DFT results

GW (G0W0 from r2SCAN) gives Cs2F5In (No. 123) a calculated maximum bandgap in the neighbourhood of the Fermi energy of 8.760 eV and a calculated E_LUMO − E_HOMO of 8.760 eV.
M06-SX gives AsFHfO4 (No. 12) a calculated maximum bandgap in the neighbourhood of the Fermi energy of 7.461 eV and a calculated E_LUMO − E_HOMO of 7.461 eV.
HSE gives the In_Mg defect (site 2 of 2) in Mg2S3Zn (No. 9) (sublattice concentration 1/12) a calculated maximum bandgap in the neighbourhood of the Fermi energy of 2.604 eV, a calculated E_LUMO − E_HOMO of 0.472 eV, a net spin magnetization integrated over the cell of 1 μ_B and a max. atomic spin moment m_s of 0.251 μ_B.
HSE gives the neutral V_Br defect (site 2 of 3) in Br6Li2MnTl (No. 2) (cell size N_atoms = 30) a calculated maximum bandgap in the neighbourhood of the Fermi energy of 2.705 eV, a calculated E_LUMO − E_HOMO of 0.000 eV, a net spin magnetization integrated over the cell of 13 μ_B and a max. atomic spin moment m_s of 4.395 μ_B.
HSE gives AgIn3Sb2Te2 (No. 115) a calculated maximum bandgap in the neighbourhood of the Fermi energy of 0.459 eV and a calculated E_LUMO − E_HOMO of 0.459 eV.
r²SCAN gives Cd2MgSeTe2 (No. 44) a calculated maximum bandgap in the neighbourhood of the Fermi energy of 1.476 eV and a calculated E_LUMO − E_HOMO of 1.476 eV.
r²SCAN predicts that Sb2SnTe4 (No. 166) has a calculated maximum bandgap in the neighbourhood of the Fermi energy of 0.407 eV and a calculated E_LUMO − E_HOMO of 0.407 eV.
r2SCAN+rVV10 predicts that P substituting for S (site 6 of 7) in GeSb4S7 (P21/m) (1 in 28) (remark: doubtful) has a calculated maximum bandgap in the neighbourhood of the Fermi energy of 0.847 eV.
r²SCAN gives Sn substituting for Ge in Sr3GeO5 (I4/mcm) (1 in 4) a calculated maximum bandgap in the neighbourhood of the Fermi energy of 2.622 eV and a calculated E_LUMO − E_HOMO of 2.622 eV.
DSH gives HgS2SeZn2 (No. 160) a calculated maximum bandgap in the neighbourhood of the Fermi energy of 1.333 eV and a calculated E_LUMO − E_HOMO of 1.333 eV.
HSE predicts that ordered PbS0.5Se0.5 (No. 8) has a calculated maximum bandgap in the neighbourhood of the Fermi energy of 0.854 eV and a calculated E_LUMO − E_HOMO of 0.854 eV. In the lab, PbS0.5Se0.5 (alloy, Fm-3m) shows a band gap of 0.33 eV (300 K).
WC gives rhombohedral CdO3Sn a calculated maximum bandgap in the neighbourhood of the Fermi energy of 1.018 eV and a calculated E_LUMO − E_HOMO of 1.018 eV. Experiment gives it a band gap of 3.07 eV (ilmenite).
r²SCAN predicts that the C_P defect in Cl2Hg2P (No. 12) (sublattice concentration 1/6) has a calculated maximum bandgap in the neighbourhood of the Fermi energy of 1.989 eV and a calculated E_LUMO − E_HOMO of 0.000 eV.
evGW@r2SCAN gives InGa7AsP7 (Pmm2) (close pair) a calculated maximum bandgap in the neighbourhood of the Fermi energy of 1.933 eV and a calculated E_LUMO − E_HOMO of 1.933 eV.
HSE predicts that the neutral Sb_P defect in AsB4PSb2 (No. 121) (cell size N_atoms = 40) has a calculated maximum bandgap in the neighbourhood of the Fermi energy of 1.327 eV and a calculated E_LUMO − E_HOMO of 1.327 eV.
r2SCAN+D3(BJ) gives In substituting for Zn (site 1 of 4) in Cd2Zn4S3Se3 (Pm) (1 in 8) a calculated maximum bandgap in the neighbourhood of the Fermi energy of 1.292 eV and a calculated E_LUMO − E_HOMO of 0.000 eV.
SCAN+rVV10 gives a neutral S vacancy (site 2 of 4) in Mg2Zn3S4Se (Cm) (30-atom cell) a calculated maximum bandgap in the neighbourhood of the Fermi energy of 2.438 eV and a calculated E_LUMO − E_HOMO of 2.438 eV.
r²SCAN gives Cd4MgS3Se2 (No. 1) a calculated maximum bandgap in the neighbourhood of the Fermi energy of 1.643 eV and a calculated E_LUMO − E_HOMO of 1.643 eV.
r2SCAN+D3(BJ) gives the neutral Se_Te defect (next to 1 Ga and 2 In) in Ga7InSe6Te2 (No. 1) (cell size N_atoms = 32) a calculated maximum bandgap in the neighbourhood of the Fermi energy of 0.668 eV and a calculated E_LUMO − E_HOMO of 0.668 eV.
r2SCAN+rVV10 gives the neutral Ga_i defect in BGaPSb (No. 156) (cell size N_atoms = 36) a calculated maximum bandgap in the neighbourhood of the Fermi energy of 0.650 eV and a calculated E_LUMO − E_HOMO of 0.000 eV.
HLE16 predicts that the neutral Pb_Se defect (next to 3 Mg and 3 Sn) in MgPbSe3Sn (No. 156) (cell size N_atoms = 54) has a calculated maximum bandgap in the neighbourhood of the Fermi energy of 0.266 eV and a calculated E_LUMO − E_HOMO of 0.000 eV.
DD-r2SCANH predicts that the P_O defect (site 7 of 8) in AgNb3O8 (No. 8) (sublattice concentration 1/24) (remark: doubtful) has a calculated maximum bandgap in the neighbourhood of the Fermi energy of 1.780 eV.
GGA-PBEsol predicts that the Si_P defect (site 2 of 2) in Al7As3P4 (No. 146) (sublattice concentration 1/12) has a calculated maximum bandgap in the neighbourhood of the Fermi energy of 1.152 eV and a calculated E_LUMO − E_HOMO of 0.000 eV.
HSE gives SnSiO4 (Cmmm) a calculated maximum bandgap in the neighbourhood of the Fermi energy of 4.153 eV and a calculated E_LUMO − E_HOMO of 4.153 eV.
r2SCAN0 predicts that the neutral O_i defect in CoHfO8Sr4 (No. 65) (cell size N_atoms = 28) has a calculated maximum bandgap in the neighbourhood of the Fermi energy of 3.295 eV, a calculated E_LUMO − E_HOMO of 3.295 eV, a net spin magnetization integrated over the cell of 2 μ_B and a max. atomic spin moment m_s of 1.158 μ_B.
GGA-PBEsol gives CdZn3Te4 (R3m) a calculated maximum bandgap in the neighbourhood of the Fermi energy of 0.872 eV and a calculated E_LUMO − E_HOMO of 0.872 eV.
HISS predicts that rhombohedral BiFeO3 (No. 161) has a calculated maximum bandgap in the neighbourhood of the Fermi energy of 4.148 eV, a calculated E_LUMO − E_HOMO of 4.148 eV and a max. atomic spin moment m_s of 4.145 μ_B. Experiment gives it an ordered moment of 4.11 μB (rhombohedrally distorted perovskite, single crystal, for Fe).
DD-RSH-CAM gives Br2Li4O (No. 139) a calculated maximum bandgap in the neighbourhood of the Fermi energy of 7.766 eV and a calculated E_LUMO − E_HOMO of 7.766 eV.
r2SCAN+rVV10 gives IrNiO6Sr3 (No. 167) a calculated maximum bandgap in the neighbourhood of the Fermi energy of 0.807 eV and a calculated E_LUMO − E_HOMO of 0.177 eV.
HSE gives a neutral Ge vacancy in Cs2GeSe3 (C2/m) (36-atom cell) a calculated maximum bandgap in the neighbourhood of the Fermi energy of 2.317 eV and a calculated E_LUMO − E_HOMO of 2.317 eV.
HISS predicts that the Br_S defect (site 1 of 3) in wurtzstannite Cu2S4SnZn (sublattice concentration 1/16) (remark: doubtful) has a calculated maximum bandgap in the neighbourhood of the Fermi energy of 0.823 eV.
HSE gives a neutral N interstitial in BaCeN2 (P63/mmc) (32-atom cell) a calculated maximum bandgap in the neighbourhood of the Fermi energy of 0.420 eV, a calculated E_LUMO − E_HOMO of 0.000 eV, a net spin magnetization integrated over the cell of 1 μ_B and a max. atomic spin moment m_s of 0.153 μ_B.